DFT results

[DD-RSH-CAM] CsKLi2S2 (No. 99): calculated smallest direct gap = 4.494 eV
[PET-OMAD-S (machine-learned potential)] c-BN, biaxial ε∥ = -1%, (111) plane: strain-induced change in total energy = 3.701 meV atom⁻¹, ⟨σ∥⟩ (tension positive) = -10.27 GPa
[PET-OMAD-S (machine-learned potential)] Mo2Ge (No. 162) (remark: without LO-TO splitting): highest optical phonon frequency at Γ = 325 cm-1
[N12-SX] Mg2ZnO3 (P3m1): calculated smallest direct gap = 3.898 eV
[rVV10] cinnabar (HgS) (P3221), +0.8% biaxial strain in the (11-20) plane (remark: without LO-TO splitting): highest optical phonon frequency at Γ = 310 cm-1 [measured: unstrained HgS (P3121): highest zone-centre phonon = 342 cm⁻¹ (Raman and infrared spectroscopy)]
[DFT (PBEsol)] Ti3In3Al2 (No. 189): formation energy from the elements = -0.24 eV per atom
[DFT-LDA] PdTe2 (P-3m1): D(E) averaged from about 0.2 eV below to about 0.2 eV above EF = 0.493 states/eV per atom, average Fermi velocity = 6.515 10⁵ m/s
[DFT (r2SCAN)] SrNiSeO6 (No. 149), at the lattice parameters of SrNiTeO6: lowest optical phonon frequency at Γ (imaginary shown as negative) = 111.3 cm-1, mean high-frequency relative permittivity = 5.310, directionally averaged long-wavelength refractive index = 2.304
[DFT (r2SCAN)] Ta4NbMo2 (No. 65): D(E) averaged from about 0.4 eV below to about 0.4 eV above EF = 0.855 states/eV per atom, maximum zone-centre phonon frequency ω_max of the modelled cell = 313.0 cm-1, mixing enthalpy with respect to P6/mmm Ta4Nb3 and P6/mmm Ta4Mo3 = -5.634 meV atom⁻¹
[DFT (PBEsol)] Ba4Tl3InBi4 (No. 8): maximum zone-centre phonon frequency ω_max of the modelled cell = 111.9 cm-1
[DFT (r2SCAN)] SrHfAu2Ga2 (No. 187): ρλ product along [001] = 27.18 10⁻¹⁶ Ω m²
[DFT-LDA] Sb2SSe2 (No. 12) (remark: doubtful): harmonic average of the effective mass of holes over crystal directions = 0.291 m_0
[HSE06+D3(BJ)] 3R-MoS2, uniaxially strained by +3% along [11-20], zero transverse strain: calculated energy band gap = 1.22 eV
[PET-OMat-S (machine-learned potential)] Cs2Zn2AsSb (No. 187): average volume per atom = 35.0 Å^3/atom
[DFT-LDA] GaAl3N3P (No. 8): average volume per atom = 12.5 Å^3/atom
[GFN1-xTB (tight binding)] Ag2PbBr4 (No. 12), ε_biax = +1.5% in the (010) plane, all other strains zero (remark: doubtful: it relaxed to a cell whose proportions differ from the given one's by over 8%): calculated energy band gap = 2.58 eV
[hybrid DFT (HSE06)] AuSnSb (No. 156), under an applied pressure of 6 GPa: average volume per atom = 23.1 Å^3/atom
[r2SCAN+D3(BJ)-ATM] KNaAsH (No. 156), at the lattice parameters of KNaPH: static dielectric constant κ = 10.5
[hybrid DFT (HSE06)] K2NiF4-type Ba2ZrO4, biaxial ε∥ = -3%, (001) plane: lowest optical phonon frequency at Γ (imaginary shown as negative) = 89.98 cm-1
[AM05+U] Y3InN (Pm-3m): D(E) averaged from about 0.2 eV below to about 0.2 eV above EF = 0.382 states/eV per atom
[PET-OMat-S (machine-learned potential)] Sr6PtAg (No. 38): bulk modulus B = 17 GPa
[DFT (r2SCAN)] Ca4Zn (No. 139): average volume per atom = 35.2 Å^3/atom
[DFT-LDA] Cu2ZnIn2Se3S2 (Cm) (remark: doubtful: it includes the strain energy of another functional's geometry): formation energy from the elements = -0.51 eV per atom
[DFT-LDA] white P (No. 2), under an applied pressure of 1.5 GPa: average volume per atom = 20.4 Å^3/atom [measured: P (P-1) at ambient pressure: volume = 26.47 Å³/atom (158 K, diffraction)]
[SevenNet-0 (machine-learned potential)] BaScGeF (No. 129), at the lattice parameters of BaAlGeF (remark: without LO-TO splitting): highest optical phonon frequency at Γ = 304 cm-1
[DFT (PBEsol)] ordered Hf0.5Ti0.5S2 (No. 74): Debye temperature ΘD from the average sound velocity = 309.8 K
[hybrid DFT (HSE06)] CaSO4 (Cmcm): calculated smallest direct gap = 7.577 eV
[DFT (PBEsol)] BGe2P (No. 122): harmonic average of the effective mass of holes over crystal directions = 0.218 m_0, Hill shear modulus = 82.43 GPa, VRH Young's modulus = 196.7 GPa, second-order elastic constant C11 = 191.6 GPa, second-order elastic constant C12 = 66.83 GPa, second-order elastic constant C13 = 64.15 GPa
[DFT (PBEsol)] LiTaSe3 (No. 161) (remark: doubtful: the cells may differ in a second way, such as a distortion that only some of them made, so their differences needn't come from the stated change): static dielectric constant κ = 63.0
[DFT (r2SCAN)] BaSr2O3 (Cmcm): mean nearest-neighbour (NN) distance of strontium for a coordination number of 6 = 2.598 Å
[DFT (r2SCAN)] CuGa2AsTe2 (I-4m2): harmonic average of the effective mass of holes over crystal directions = 0.112 m_0
[PET-OMAD-S (machine-learned potential)] Tl2TeS4 (No. 87): formation energy from the elements = -0.07 eV per atom